rev-vdW-DF2 gives the point defect V(Sb) (q = 0) (site 1 of 2) in hexagonal GeSb₄Te₇ [P3̄m1] (36-atom cell, from the pure elements) (remark: doubtful) a formation enthalpy of 1.73 eV. GGA-PBEsol gives AlPb [P4/mmm] (remark: doubtful: the cell and its end members may not have kept one structure) a mixing enthalpy (reference states: Pb and Al, both in space group Fm3̄m) of 265.9 meV atom⁻¹. HSE gives the ordered HgSe₀.₈Te₀.₂(100) surface [I4̄m2] (4.4 Å film) a theoretical minimum vertical band gap of 1.746 eV. MS2 predicts that the point defect V(Cd) (q = 0) in ordered Cd₀.₅Zn₀.₅S [R3m] (28-atom cell, from the pure elements) (remark: doubtful: it includes the strain energy of another functional's geometry) has a formation enthalpy of 3.61 eV. MACE-MPA-0 (machine-learned potential) predicts that BaSrBi₅Sb [P4/mmm] (remark: doubtful: the cell and its end members may not have kept one structure) has a formation energy referenced to the P4/mmm phases of BaSrBi₆ and BaSrSb₆ of -1.973 meV atom⁻¹. MACE-MPA-0 (machine-learned potential) gives the point defect Bi(V) in Hf₂TiVN₄ [P2/m] (1 in 4) an energy of substitution of 6.63 eV. PBEsol+D3(BJ) predicts that a two-dimensional structure of LiNH₂O₃ [P2₁/c] (1 layer) has a valence band maximum below the vacuum level of 6.20 eV. DFT-LDA gives Ag substituting for Mg in Cs2Mg2Br3I3 [P-6m2] (1 in 6) (remark: doubtful: it includes the strain energy of another functional's geometry) an energy of substitution of 3.76 eV. BLYP predicts that the (100) surface of Pt3Au2Cu [C2/m] (12.9 Å film) has a theoretical E_gap of 0.00 eV. GGA-PBE gives AlInGa₂Cu₂O₈ [Pm] an E_f of -1.52 eV per atom. GGA-PBEsol predicts that the (010) surface of M'-YTaO4 [P2/c] (5.4 Å film) has a CBM depth below vacuum of 3.01 eV. WC gives the point defect W(Ta) (site 1 of 2) in ordered Ta₀.₆Nb₀.₄C [C2/m] (16.7% W) a N(E) within ~0.4 eV of E_F of 0.343 states/eV per atom. GGA-PBE predicts that a (001) film of WMo (about 10 Å thick ({211} on the underlying cubic axes)) has a N(E) within ~0.2 eV of E_F of 0.707 states/eV per atom. HSE06@PBE predicts that the fluorite-type SrF₂(110) surface (4.1 Å film) has a theoretical E_gap of 7.86 eV. PBE+D3(BJ) predicts that a two-dimensional structure of ordered Sn₀.₅Ge₀.₅Se₂ [P2/m] (2 layers) (remark: doubtful) has a N(E) within ~0.2 eV of E_F of 0.106 states/eV per atom. AM05 gives the β-Si₃N₄(0001) surface (4.4 Å film) a valence band maximum below the vacuum level of 5.76 eV. SevenNet-0 (machine-learned potential) gives YGaPb [P6̄2m] an incompressibility of 55 GPa. PW91 gives the diamond cubic Si(001) surface (10.9 Å film, hydrogen-capped) (remark: doubtful: it includes the strain energy of another functional's geometry) a surface energy γ relative to the bulk crystal and gas-phase H₂ of 0.466 J/m². GGA-PBEsol predicts that Ba₂FeNbO₆ [P4/mmm] (remark: not the ground state) has a lattice parameter a of 3.983 Å and a unit-cell edge length c of 8.204 Å. Buckingham (force field) gives TiO2(B) [C2/m] a volume per atom of 11.9 Å^3/atom. Experimentally, TiO2 (P42/mnm) has a volume of 10.39 Å³/atom (300 K, diffraction). PET-MAD-S 1.6+D3(BJ) (machine-learned potential) gives ordered WSe₁.₅Te₀.₅ [P2₁/m] a volume per atom of 22.0 Å^3/atom. PBE0@PBE predicts that the (010) surface of HfZrO4 [P21/m] (7.2 Å film) has a valence band maximum below the vacuum level of 7.39 eV. DFT-LDA gives the (100) surface of Cu2Sb-type MnAlGe [P4/nmm] (9.6 Å film) (remark: doubtful: it includes the strain energy of another functional's geometry) a surface formation energy of 1.72 J/m². DFT-LDA predicts that the point defect Pt(Pd) in PdNiSi₂ [P2₁/m] (1 in 8) has a N(E) within ~0.4 eV of E_F of 0.323 states/eV per atom.